DFT results

1. swedenborgite Be$_4$NaSbO$_7$: DFT-r2SCAN volume 8.7 Å³ per atom; vs experiment: volume 8.89 Å³/atom (diffraction)